Simulation summary

## Zr$_{5}$HfN$_{4}$ (Pm, #6)
r2SCAN meta-GGA results
volume: 14.4 Å^3/atom

## 4H-Ag
DFT (PBEsol) results
volume: 16.6 Å^3/atom
experiment: volume 18.04 Å³/atom (diffraction)

## RhO2 (P42/mnm)
DFT (PBE) results
volume: 10.7 Å^3/atom

## face-centered cubic Co
PET-OMat-S (machine-learned potential) results
volume: 10.9 Å^3/atom
experiment: volume 11.17 Å³/atom (diffraction)

## LiInAg6O4 (R-3m)
DFT (PBE) results
volume: 18.6 Å^3/atom

## HfTa3O8 (C2/m)
PET-OMat-S (machine-learned potential) results
volume: 12.2 Å^3/atom

## chalcopyrite GaAgSe$_{2}$ (I-42d, #122)
SevenNet-l3i5+D3(BJ) (machine-learned potential) results
volume: 24.8 Å^3/atom
experiment: volume 24.42 Å³/atom (diffraction)

## MoWGeSi$_{3}$ (Amm2, #38)
DFT (PBEsol) results
volume: 13.7 Å^3/atom

## Ti$_{2}$TaC$_{3}$ (Immm, #71)
DFT (PBE) results
volume: 10.6 Å^3/atom

## beta-Ga2O3 (C2/m)
DFT (PBE) results
volume: 11.1 Å^3/atom
experiment: volume 10.44 Å³/atom (273 K, diffraction)

## Li$_{3}$TlK$_{2}$I$_{3}$Br$_{3}$ (Cm, #8)
PET-MAD-S 1.6 (machine-learned potential) results
volume: 31.1 Å^3/atom

## VRuO4 (Cmmm)
DFT (PBE) results
volume: 10.2 Å^3/atom

## Pb$_{3}$SnSe$_{4}$ (Pm-3m, #221)
DFT-LDA results
volume: 27.1 Å^3/atom

## vulcanite (CuTe)
PBE+D3(BJ) results
volume: 21.3 Å^3/atom
experiment: volume 22.45 Å³/atom (diffraction)

## In$_{4}$PN$_{3}$ (P-43m, #215)
DFT (PBE) results
volume: 18.4 Å^3/atom

## Ba2SnTiO6 (P4/mmm)
DFT (PBE) results
volume: 13.9 Å^3/atom

## D019 SnNi$_{3}$
DFT (PBEsol) results
volume: 12.4 Å^3/atom
experiment: volume 12.89 Å³/atom (diffraction)

## NiCoGe$_{2}$ (Pmn2$_{1}$, #31)
DFT (PBEsol) results
volume: 12.9 Å^3/atom

## Si$_{2}$GeC (P-4m2, #115)
DFT (PBE) results
volume: 15.6 Å^3/atom

## Pt2Ni3 (C2/m)
PET-OMat-S (machine-learned potential) results
volume: 12.9 Å^3/atom

## Zr$_{2}$NdLaO$_{7}$ (Imma, #74)
MACE-MPA-0 (machine-learned potential) results
volume: 14.5 Å^3/atom

## KRbLa2Sn4O12 (I4/mmm)
DFT (PBE) results
volume: 14.0 Å^3/atom

## antiperovskite Ca$_{3}$NBi
r2SCAN meta-GGA results
volume: 23.5 Å^3/atom
experiment: volume 23.36 Å³/atom (diffraction)

## ScAuO$_{2}$ (P6$_{3}$/mmc, #194)
MACE-MPA-0 (machine-learned potential) results
volume: 14.2 Å^3/atom

## NbTi$_{3}$Si$_{4}$ (Pmmm, #47)
PET-OMAD-S (machine-learned potential) results
volume: 14.5 Å^3/atom

## Si$_{6}$Sn$_{5}$Ge (P31m, #157)
r2SCAN meta-GGA results
volume: 26.1 Å^3/atom

## Ca2TiNbO6 (P4/mmm)
MACE-MPA-0 (machine-learned potential) results
volume: 12.5 Å^3/atom

## TaWN2 (Pmm2)
WC results
volume: 10.4 Å^3/atom

## Ru2GaP (P21)
r2SCAN meta-GGA results
volume: 13.7 Å^3/atom

## ZrHfSi$_{2}$SeS (P4mm, #99)
DFT (PBEsol) results
volume: 17.2 Å^3/atom

## MoW$_{2}$S$_{6}$ (Cm, #8)
PBE+D3(BJ) results
volume: 17.3 Å^3/atom

## SnTiO$_{4}$ (I-4m2, #119)
DFT (PBE) results
volume: 13.0 Å^3/atom